Simulation summary

Within DFT (r2SCAN), GaCuSeTe in I2<sub>1</sub>2<sub>1</sub>2<sub>1</sub> (+0.8% biaxial strain in the (100) plane) is found to have a strain energy of 0.787 meV atom⁻¹ and an average of the two in-plane principal stresses (tension taken as positive) of 0.633 GPa. Ni<sub>2</sub>HfSi<sub>2</sub> in I4/mmm (-2% uniaxial strain along [001]) was studied in DFT (LDA), where its near-Fermi-level density of states (DOS, window half-width ≈ 0.2 eV) equals 0.473 states/eV per atom, its strain energy equals 2.924 meV atom⁻¹ and its uniaxial stress σ (positive in tension) equals -3.539 GPa. Within hybrid DFT (HSE06), delafossite CuInO2 in R-3m (+1.5% uniaxial strain along [11-20], other dimensions held) is found to have a calculated band gap of 1.65 eV. Al<sub>2</sub>TiSr<sub>3</sub>O<sub>9</sub> in P-3m1 (-1% biaxial strain in the (0001) plane) was studied in DFT (r2SCAN), where its unit-cell parameter a equals 5.365 Å, its unit cell dimension c equals 6.690 Å, its ρ<sub>calc</sub> equals 5.066 g cm⁻³, its average nearest-neighbour interatomic distance equals 2.053 Å, its shortest bond length from Al to its first coordination sphere equals 1.890 Å and its maximum distance from Al to its first-shell neighbors equals 1.894 Å. CdHgZn2S4 in Cm (at 4 GPa) was studied in hybrid DFT (HSE06) (remark: without LO-TO splitting), where its ω<sub>max</sub>(Γ) equals 340 cm^-1. Zr<sub>2</sub>LaCaO<sub>6</sub> in R32 (on the lattice of CaLaTi2O6) was studied in HSE12s+SOC, where its calculated band gap equals 0.00 eV. Within rMS-RPBEl, ZnCuAgSc in F-43m is found to have a ΔE<sub>f</sub> of -0.24 eV per atom. SrO3 in Aea2 (+3% shear strain between [100] and [010]) was studied in r2SCAN+D4 (remark: without LO-TO splitting), where its ω<sub>max</sub>(Γ) equals 920 cm^-1. Within DFT (r2SCAN), Ag<sub>5</sub>Pt in P-62m is found to have a ρλ along the c-axis of 11.36 10⁻¹⁶ Ω m². Zr<sub>2</sub>HfSiO<sub>8</sub> in I-42m was studied in DFT (LDA), where its hole effective mass m<sub>h</sub>* harmonically averaged over directions equals 2.051 mₑ. Within PBEsol+D3(BJ), MgTe in R3m (+0.5% biaxial strain in the (0001) plane) is found to have a calculated direct band gap of 2.473 eV. In experiments on unstrained MgTe (F-43m), the band gap is 3.5 eV (quoted in the Experimental column of Table 1). AgAu<sub>2</sub>Cu<sub>2</sub> in C2/c (+1.5% biaxial strain in the (001) plane, other dimensions held) was studied in DFT-PBEsol, where its calculated band gap equals 0.00 eV.